Simulation summary

Q: What does HSE06 give for neutral V$_\text{Mg}$ (site 2 of 2) in ordered Mg$_{0.375}$Cd$_{0.375}$Zn$_{0.25}$Se (space group P$\bar{4}$) (32-site supercell) (remark: doubtful: a hybrid seldom loses a moment, so this one has probably kept a false state from its start)?
A: The calculated largest gap near E$_{F}$ is 2.170 eV, the calculated occupied-unoccupied gap is 0.000 eV, the net spin magnetic moment per cell is 0.000 μ_B and the maximum atom-resolved spin moment is 0.000 μ_B.

Task: estimate the GW (G0W0@r2SCAN) result for a Mg dopant on a Na site (11-fold site) in Na3CoO2 (space group P4_2/mnm) (site fraction 1/24) (remark: doubtful).
Answer: calculated largest gap near E$_{F}$ 1.013 eV and calculated occupied-unoccupied gap 1.013 eV

Q: What does r2SCAN+rVV10 give for Mn$_\text{Ge}$ in scheelite-type zirconium orthogermanate (Mn doping level: 25%)?
A: The calculated largest gap near E$_{F}$ is 1.783 eV and the calculated occupied-unoccupied gap is 1.783 eV.

Q: What does HSE06 give for ordered In$_{0.25}$Ga$_{0.75}$P$_{0.75}$Sb$_{0.25}$ (space group Pm)?
A: The calculated largest gap near E$_{F}$ is 0.561 eV and the calculated occupied-unoccupied gap is 0.561 eV.

Q: What does vdW-DF3-opt2 give for P$_\text{As}$ (next to 2 Al and 2 B) in AlBAs$_{2}$ (space group P$\bar{4}$m2) (site fraction 1/16)?
A: The calculated largest gap near E$_{F}$ is 0.543 eV and the calculated occupied-unoccupied gap is 0.543 eV.

Task: estimate the PBEsol result for neutral V$_\text{As}$ (site 3 of 5) in Al$_{5}$GaPAs$_{5}$ (space group Pmm2) (24-site supercell).
Answer: calculated largest gap near E$_{F}$ 0.563 eV and calculated occupied-unoccupied gap 0.000 eV

Task: estimate the ωB97X result for double perovskite TiLa$_{2}$MgO$_{6}$.
Answer: calculated largest gap near E$_{F}$ 10.01 eV and calculated occupied-unoccupied gap 10.01 eV

Q: What does HSE06+D3(BJ) give for neutral Cu$_\text{i}$ in ZnSn$_{3}$Cd$_{2}$O$_{6}$ (space group Cm) (24-site supercell) (remark: doubtful)?
A: The calculated largest gap near E$_{F}$ is 0.589 eV.

Task: estimate the WC result for KTaO3 (space group Cmmm).
Answer: calculated largest gap near E$_{F}$ 2.057 eV and calculated occupied-unoccupied gap 2.057 eV
In experiments on KTaO3 (Pm-3m), the band gap is 3.42 eV.

Q: What does DD-RSH-CAM give for FeVO4 (space group I-4m2)?
A: The calculated largest gap near E$_{F}$ is 5.562 eV, the calculated occupied-unoccupied gap is 5.562 eV and the maximum atom-resolved spin moment is 4.209 μ_B.
Measurements on FeVO4 (P-1) find an optical gap of 2.1 eV and an ordered moment of 4.51 μB (for Fe, the largest of three sites, along the ellipse's major axis, at 2 K, by neutron diffraction).

Q: What does HSE06 give for Cd$_\text{Ga}$ (site 2 of 2) in ordered In$_{0.4}$Ga$_{0.6}$Sb (space group F222) (site fraction 1/9)?
A: The calculated largest gap near E$_{F}$ is 0.369 eV and the calculated occupied-unoccupied gap is 0.000 eV.
As measured, undoped In0.4Ga0.6Sb (alloy, F-43m) has a band gap of 0.4 eV (polycrystal, 300 K, electrical and optical).

Task: estimate the HSE06 result for a neutral Li interstitial in CsSnF2Br (space group Cm) (35-atom cell).
Answer: calculated largest gap near E$_{F}$ 2.041 eV, calculated occupied-unoccupied gap 1.447 eV, net spin magnetic moment per cell 1 μ_B and maximum atom-resolved spin moment 0.102 μ_B

Q: What does r²SCAN give for Sn substituting for Ge (3-fold site) in GeC (space group P-6m2) (1 in 16)?
A: The calculated largest gap near E$_{F}$ is 0.726 eV and the calculated occupied-unoccupied gap is 0.726 eV.

Task: estimate the DD-RSH-CAM result for Se substituting for S (site 1 of 3) in Rb2SiS3 (space group C2/m) (4.17% Se).
Answer: calculated largest gap near E$_{F}$ 5.237 eV and calculated occupied-unoccupied gap 5.237 eV

Q: What does mBEEF give for Cd$_\text{Al}$ in AlBaBO$_{3}$F$_{2}$ (space group P$\bar{6}$2c) (site fraction 1/6)?
A: The calculated largest gap near E$_{F}$ is 5.958 eV and the calculated occupied-unoccupied gap is 0.000 eV.
In the lab, undoped AlBaBO3F2 (P-62c) shows an optical gap of 7.52 eV (UV absorption edge).

Q: What does GW (G0W0@r2SCAN) give for As$_\text{S}$ (next to 4 Bi) in Bi$_{2}$SrS$_{4}$ (space group Cmcm) (As doping level: 6.25%)?
A: The calculated largest gap near E$_{F}$ is 0.609 eV and the calculated occupied-unoccupied gap is 0.609 eV.

Task: estimate the PBEsol result for Ag$_\text{Pd}$ in PdBaCl$_{4}$ (space group Pbcn) (site fraction 1/4).
Answer: calculated largest gap near E$_{F}$ 2.262 eV and calculated occupied-unoccupied gap 0.304 eV

Q: What does HSE06 give for Ti$_\text{Zn}$ in zinc telluride (site fraction 1/16)?
A: The calculated largest gap near E$_{F}$ is 1.890 eV, the calculated occupied-unoccupied gap is 1.890 eV, the net spin magnetic moment per cell is 2 μ_B and the maximum atom-resolved spin moment is 1.677 μ_B.
Experiment gives undoped ZnTe (F-43m) a band gap of 2.3 eV (bulk).

Q: What does r2SCAN-L give for AlGa$_{2}$P$_{2}$As (space group P1)?
A: The calculated largest gap near E$_{F}$ is 1.638 eV and the calculated occupied-unoccupied gap is 1.638 eV.

Q: What does DD-r2SCANH give for ordered Mg$_{0.25}$Hg$_{0.25}$Zn$_{0.5}$Se (space group I$\bar{4}$2m)?
A: The calculated largest gap near E$_{F}$ is 2.308 eV and the calculated occupied-unoccupied gap is 2.308 eV.

Q: What does HSE06 give for a Si dopant on a Ni site in BaNiO2 (space group Cmcm) (site fraction 1/8)?
A: The calculated largest gap near E$_{F}$ is 2.322 eV, the calculated occupied-unoccupied gap is 2.322 eV, the net spin magnetic moment per cell is 2 μ_B and the maximum atom-resolved spin moment is 1.061 μ_B.

Q: What does LDA give for S$_\text{Se}$ (site 2 of 3) in ordered W$_{0.5}$Mo$_{0.5}$Se$_{1.5}$Te$_{0.5}$ (space group Pmm2) (site fraction 1/12)?
A: The calculated largest gap near E$_{F}$ is 0.664 eV and the calculated occupied-unoccupied gap is 0.664 eV.

Q: What does LDA give for neutral Se$_\text{Pb}$ in PbMgSSe (space group P$\bar{6}$m2) (32-site supercell)?
A: The calculated largest gap near E$_{F}$ is 0.554 eV and the calculated occupied-unoccupied gap is 0.554 eV.

Q: What does HSE06 give for As$_\text{Se}$ (next to 2 Ti and 1 Zr) in a sheet of ordered Hf$_{0.25}$Zr$_{0.25}$Ti$_{0.5}$Se$_{2}$ (site fraction 1/32) (remark: doubtful: a missing or small moment may come from starting with too little spin, or none)?
A: The calculated largest gap near E$_{F}$ is 0.526 eV and the calculated occupied-unoccupied gap is 0.000 eV.